WMo5H6 (No. 189) by LDA (remark: doubtful: it includes the strain energy of another functional's geometry) -> enthalpy of mixing ΔH_mix from the P63/mmc end members WH and MoH -1.205 meV/atom
AlNiCo2 (No. 123), at p = 12 GPa by LDA (remark: without LO-TO splitting) -> highest optical phonon frequency at Γ 404 cm^-1
Cd3HgZn2Te6 (P3m1) by evGW0@PBEsol -> theoretical energy band gap 0.94 eV
CuTi3 (No. 223) by PET-OMAD-S (machine-learned potential) -> v_L (polycrystal) 5.649 km s⁻¹, v_t (polycrystal) 3.039 km s⁻¹, Debye temperature from elastic constants 410.5 K
Ga6PAs4Sb (No. 25) by PET-OMAD-S (machine-learned potential) -> shear modulus (VRH average) 36.01 GPa, Young's modulus E in the Hill approximation 90.67 GPa, ν_VRH 0.259, theoretical Vickers hardness (H_v, empirical model) 5.437 GPa, v_L (polycrystal) 4.612 km s⁻¹, v_t (polycrystal) 2.630 km s⁻¹
GaCu2Au4 (No. 139) by PBEsol -> formation energy from the elements -0.05 eV per atom
Mg2Hg2Sr3P4 (No. 164) by PET-OMAD-S (machine-learned potential) -> formation energy from the elements -0.76 eV per atom
AlGaInSc (No. 47) by HSE06 (remark: doubtful) -> average band velocity magnitude at E_F 6.233 10⁵ m/s
A15 AuNb3 by r²SCAN (remark: without LO-TO splitting) -> highest optical phonon frequency at Γ 213 cm^-1
HfCu2BaS4 (No. 23) by evGW0@r2SCAN -> theoretical E_g^dir 2.721 eV
YCoRuP2 (F222) by PET-OMat-S (machine-learned potential) -> mean atomic volume 14.7 A^3/atom
PdZr2Sb3 (No. 115) by HSE06 -> average DOS within approximately ±0.2 eV of the Fermi level 0.392 states/eV per atom
stannite CdCu2GeSe4 by PET-OMat-S+D3(BJ) (machine-learned potential) -> mean atomic volume 22.9 A^3/atom
Y2Ge2O7 (No. 12), ε_biax = +2% in the (001) plane by r²SCAN -> mean atomic volume 14.3 A^3/atom; vs experimental value: unstrained Y2Ge2O7 (P41212): volume = 13.02 Å³/atom (diffraction)
InBiSe3 (No. 160) by r2SCANh -> theoretical E_g^dir 1.465 eV
HfTiSnPtSe8 (P2/m) by HSE06+D3(BJ) -> average DOS within approximately ±0.4 eV of the Fermi level 0.138 states/eV per atom
Nb3Ti (No. 225) by LDA -> theoretical energy band gap 0.00 eV
Rh2IrYC (No. 123) by r²SCAN -> theoretical energy band gap 0.00 eV
PtV (No. 123), under uniaxial strain of +1% in the [001] direction by MEAM (force field) (remark: without LO-TO splitting) -> highest optical phonon frequency at Γ 326 cm^-1
Al2ZnCa (No. 166) by r2SCAN+D3(BJ)+SOC -> formation energy from the elements -0.17 eV per atom
ICl3 (No. 2) by PBEsol+D3 -> theoretical energy band gap 0.94 eV
Pb2NiZnY (No. 119) by r²SCAN -> lowest optical-branch frequency at the BZ center (negative for an imaginary mode) -63.84 cm^-1
AgPd2W (No. 123), ε_biax = -0.75% in the (001) plane by PBEsol -> average DOS within approximately ±0.2 eV of the Fermi level 0.480 states/eV per atom, average band velocity magnitude at E_F 5.505 10⁵ m/s, E_strained − E_unstrained 1.865 meV/atom, ⟨σ_∥⟩ (tension positive) -2.287 GPa
AlTiMg2 (No. 123) by r²SCAN -> average DOS within approximately ±0.2 eV of the Fermi level 0.546 states/eV per atom, average band velocity magnitude at E_F 3.996 10⁵ m/s, intraband plasma frequency ω_p (isotropic average) 3.921 eV, Drude ħω_p (ab-plane component) 4.201 eV, c-axis Drude plasma frequency 3.290 eV, mean ρ_0 × λ over crystal directions 16.04 10⁻¹⁶ Ω m²